Computed values

crystal & symmetry & system & method & remark & result & measured \\
\hline
delafossite YCuO2 & R-3m & Mo substituting for Cu, 1 in 13 & HSE06 hybrid DFT & - & computed largest E$_{g}$ near the Fermi energy 1.937 eV; computed HOMO-LUMO gap 1.937 eV; net magnetic moment of the simulation cell (spin only) 5 μ_B & undoped YCuO2 (phase not stated): optical gap 3.5 eV \\
ilmenite zinc metastannate & - & Zr substituting for Zn (Zr$_{\mathrm{Zn}}$), site fraction 1/8 & HSE06 hybrid DFT & - & computed largest E$_{g}$ near the Fermi energy 2.187 eV; computed HOMO-LUMO gap 1.549 eV & undoped ZnSnO3 (R-3): band gap 3.7 eV (powder, optical absorption) \\
hexagonal ordered GaSe$_{0.75}$S$_{0.25}$ & No. 187 & Cd substituting for Ga (Cd$_{\mathrm{Ga}}$) (site 2 of 4), with 3.12% cadmium & HSE06+D3(BJ) & doubtful: the moment doesn't fit the electron count, so bands are partly filled on this k-mesh & computed largest E$_{g}$ near the Fermi energy 1.638 eV; computed HOMO-LUMO gap 0.000 eV; net magnetic moment of the simulation cell (spin only) 0.649 μ_B; largest atomic spin magnetic moment 0.079 μ_B & - \\
rhombohedral Ba$_{2}$LaO$_{6}$Ta & No. 148 & Hf substituting for Ba (Hf$_{\mathrm{Ba}}$), with 25% hafnium & HSE06 hybrid DFT & - & computed largest E$_{g}$ near the Fermi energy 3.709 eV; computed HOMO-LUMO gap 1.210 eV & - \\